Compound & Space group & System & Method & V/N [Å3/atom] & observed \\
\hline
Ag2CdSiSSe3 & Cm & - & MACE-MPA-0 (machine-learned potential) & 26 & - \\
ordered In$_{0.75}$Ga$_{0.25}$As$_{0.75}$P$_{0.25}$ & P4/mmm, No. 123 & - & MACE-MPA-0 (machine-learned potential) & 22 & - \\
C$_{6}$H$_{14}$N$_{8}$NiO$_{2}$ & P2$_{1}$/c, No. 14 & - & rev-vdW-DF2 & 9 & volume 8.97 Å³/atom (100 K, diffraction) \\
SnZn4O5 & Immm & - & r2SCAN & 11 & - \\
Mn$_{5}$Ni & Amm2, No. 38 & - & PBEsol & 10 & - \\
ZnInGaSe3Te & P1 & +1.2% uniaxial strain along [100] & HSE06 & 28 & - \\
CoCu$_{2}$ & P-3m1, No. 164 & (0001) plane strained biaxially by +3% & PET-OMat-S (machine-learned potential) & 12 & - \\
γ-TiAl & P4/mmm & +0.75% uniaxial strain along [110] & r2SCAN+rVV10 & 16 & - \\
C$_{5}$H$_{10}$N$_{10}$O$_{2}$ & P-1, No. 2 & - & HSE06+D3(BJ) & 11 & volume 10.41 Å³/atom (100 K, diffraction) \\
ZrTiSi & P4/nmm, No. 129 & - & LDA & 17 & - \\
Ag5Cu3 & Amm2 & - & EAM (force field) & 15 & - \\
MnFeCoNi & I-4m2, No. 119 & at a pressure of 6 GPa & MEAM (force field) & 11 & - \\
WO3 & Pbcn & at 8 GPa & r2SCAN+SOC & 12 & WO3 (P21/c) at ambient pressure: volume 13.24 Å³/atom (diffraction) \\
ordered In$_{0.5}$Al$_{0.5}$P$_{0.5}$Sb$_{0.5}$ & P2$_{1}$/m, No. 11 & - & PBEsol & 22 & - \\
Cr3Si-type Nb$_{3}$Si & - & (001) plane strained biaxially by -1.5% & r2SCAN & 16 & unstrained Nb3Si (Pm-3m): volume 18.79 Å³/atom (diffraction) \\
ordered Mg$_{0.8}$Zn$_{0.2}$S$_{0.8}$Se$_{0.2}$ & R3m, No. 160 & - & PBEsol & 23 & - \\